compound & space group & case & theory & remark & result & experimental value \\
\hline
Co3NiIn12 & Amm2 & under 3 GPa & PET-OMAD-S (machine-learned potential) & - & V/N 19.5 Å^3/atom & - \\
PbSe2 & Pnma & - & GGA-PBEsol & - & V/N 29.9 Å^3/atom & - \\
Ba4Pd & Fdd2 & - & MACE-MPA-0 (machine-learned potential) & - & formation energy -0.27 eV/atom & - \\
MoW2Ge & Ama2 & - & r²SCAN & - & V/N 15.2 Å^3/atom & - \\
Pb2LiCuS2F2 & P-4m2 & - & r²SCAN & - & electron effective mass m* 0.40 mₑ & - \\
NbCo2NiSi5 & P3m1 & - & r²SCAN & - & formation energy -0.43 eV/atom & - \\
InAl4NAs4 & Imm2 & - & HSE & - & computed band gap 1.01 eV & - \\
C6Cl4S4 & P21/c & - & DD-r²SCANH & - & computed band gap 3.20 eV & - \\
BiSb3P4O4 & P1 & - & rVV10 & - & Debye temperature from elastic wave velocities 176.9 K; hole effective mass (harmonic mean over directions) 0.310 mₑ & - \\
BeHgZnS3 & Imm2 & - & r²SCAN & - & V/N 19.6 Å^3/atom & - \\
TiMn4Mo & F-43m & - & GGA-PBEsol & without LO-TO splitting & ω_max(Γ) 372 cm-1 & - \\
Au3Ni5 & I-4m2 & ferromagnetic order & HSE & - & computed band gap 0.00 eV & - \\
NaMnO2 & P2/c & -1.5% uniaxial strain along [001] & GGA-PBEsol & - & largest on-site spin moment 3.425 μ_B; ΔE vs. the undeformed cell 0.899 meV/atom; applied uniaxial stress (σ > 0 for tension) -1.678 GPa & unstrained NaMnO2 (C2/m): ordered moment = 2.92 μB (for Mn, neutron powder diffraction) \\
Nb2Ti4Ta3 & P-3m1 & - & SevenNet-l3i5 (machine-learned potential) & without LO-TO splitting & ω_max(Γ) 178 cm-1 & - \\
Co3Ni3GeSi5 & Pmm2 & -1.5% (001) biaxial strain & TASK & - & computed band gap 0.00 eV & - \\
Ni2Ru3 & Immm & - & HSE & - & formation energy 0.26 eV/atom & - \\
Y4LuSb5 & I4/m & - & GGA-PBEsol & - & V/N 28.3 Å^3/atom & - \\
SrCaAuN & Cmcm & - & SevenNet-l3i5 (machine-learned potential) & without LO-TO splitting & ω_max(Γ) 372 cm-1 & - \\
Ti3VS6 & R-3 & - & mBEEF & - & density of states N(E) averaged over approximately EF ± 0.2 eV 0.448 states/eV per atom; spin polarisation of the electronic states near the Fermi level -6.39 %; largest on-site spin moment 2.092 μ_B & - \\
CdBe3S3Se & Pmm2 & - & r²SCAN & - & computed minimum direct band gap 3.119 eV & - \\
Y3AsS & P21/m & - & GGA-PBEsol & - & density of states N(E) averaged over approximately EF ± 0.2 eV 0.715 states/eV per atom & - \\
Ti4Mn3Fe & I4/mmm & I4/mmm-ordered, unlike-pair fraction 50% & optB88-vdW & - & density of states N(E) averaged over approximately EF ± 0.4 eV 1.089 states/eV per atom & - \\
MnZn & P4/mmm & spins up-up-down & mBEEF & - & magnetization M 0.55 μB per atom & - \\
NaAuH2S2 & Pm & - & GW (G0W0@PBEsol) & - & computed minimum direct band gap 2.136 eV & - \\
NiCo3 & P4/nmm & - & WC & - & magnetization M 1.36 μB per atom & - \\
purple plague (AuAl2) & - & -1% (111) biaxial strain & BEEF-vdW & - & V/N 18.6 Å^3/atom & unstrained AuAl2 (Fm-3m): volume = 18.00 Å³/atom (diffraction) \\
chalcopyrite CdSiAs2 & - & under 4 GPa & GGA-PBEsol & - & V/N 22.5 Å^3/atom & - \\
Ba2BiTaO6 & C2/m & - & PBE0 & - & computed minimum direct band gap 4.311 eV & Ba2BiTaO6 (R-3): band gap = 3.2 eV (film, 40 nm, optical absorption) \\
ordered SrTe0.8Se0.2 & C2/m & - & GGA-PBEsol & - & V/N 34.9 Å^3/atom & - \\
Rh4Cu3Ag2 & Imm2 & - & vdW-DF & - & density of states N(E) averaged over approximately EF ± 0.2 eV 1.218 states/eV per atom & - \\
Mn2FePtNi2 & P4mm & - & LDA+SOC & - & density of states N(E) averaged over approximately EF ± 0.2 eV 1.090 states/eV per atom; largest on-site spin moment 3.258 μ_B; largest single-atom μ_orb (magnitude) 0.063 μ_B & - \\
Na2HCl & P4/mmm & - & PET-OMAD-S (machine-learned potential) & - & C44 12.23 GPa; Poisson's ratio (Hill) 0.234; longitudinal wave velocity of the polycrystalline aggregate 5.041 km/s; S-wave velocity of the polycrystalline material 2.971 km/s; Debye temperature from elastic wave velocities 364.6 K & - \\